At the r2SCAN+rVV10 level, Cu3InI6 [P31m] shows a volume of 31.6 Å^3/atom.

At the DFT-r2SCAN level, AgBiO3 [Im-3] shows a volume of 14.1 Å^3/atom. Measurements on AgBiO3 (R-3) find a volume of 14.81 Å³/atom (diffraction).

According to r2SCAN+U, Cs2FeO(PO4) [Cc] has a volume of 20.1 Å^3/atom.

At the DFT-r2SCAN level, Sr4Pt5Sn3 [Amm2] shows a volume of 22.3 Å^3/atom.

According to rev-vdW-DF2, LiGeCl3 [P6_3] has a volume of 23.2 Å^3/atom.

At the DFT-r2SCAN level, TiFe4Si3 [P4/mmm] shows a volume of 10.7 Å^3/atom.

At the DFT-r2SCAN level, VMoNi4 [Pmmm] shows a volume of 11.6 Å^3/atom.

According to DFT-r2SCAN, Tl3MnFeS4 [Cmm2] has a volume of 26.1 Å^3/atom.

At the DFT-r2SCAN level, SrCrMoO7 [C2/m] shows a volume of 16.9 Å^3/atom.

According to DFT-r2SCAN, RuInGa2 [P42/mnm] has a volume of 18.9 Å^3/atom.

At the DFT-PBE level, CaSiBH [P3m1] shows a volume of 13.0 Å^3/atom.

At the r2SCAN+U+rVV10 level, Mn(OH)Cl [P6_3mc] shows a volume of 13.4 Å^3/atom.

At the DFT-r2SCAN level, La3TaO4N2 [Pc] shows a volume of 15.3 Å^3/atom.

At the r2SCAN+U level, CsMoF4 [P4/mmm] shows a volume of 19.3 Å^3/atom.

At the DFT-r2SCAN level, Co2Ni5Si [I4/mmm] shows a volume of 10.5 Å^3/atom.

At the r2SCAN+D4 level, Sb4TeSe2 [R-3m] shows a volume of 29.7 Å^3/atom.

According to DFT-r2SCAN, CaPbLu2O5 [Cmcm] has a volume of 14.4 Å^3/atom.

At the DFT-r2SCAN level, SrSiN2 [Pna2_1] shows a volume of 13.6 Å^3/atom. Experiment gives SrSiN2 (P21/c) a volume of 13.71 Å³/atom (150 K, diffraction).

At the DFT-r2SCAN level, NaBO2 [I-42d] shows a volume of 8.4 Å^3/atom. In the lab, NaBO2 (R-3c) shows a volume of 11.08 Å³/atom (diffraction).

At the DFT-r2SCAN level, TiVNi2Si2 [P2_1/m] shows a volume of 12.5 Å^3/atom.

At the DFT-r2SCAN level, BaSrPI [P2_1/m] shows a volume of 37.7 Å^3/atom.

According to DFT-r2SCAN, BaLuCuTe2S [Cmcm] has a volume of 27.4 Å^3/atom.

According to DFT-PBE, V2MoB6 [P6/mmm] has a volume of 8.2 Å^3/atom.

At the r2SCAN+D4 level, P4S13 [P1] shows a volume of 28.4 Å^3/atom.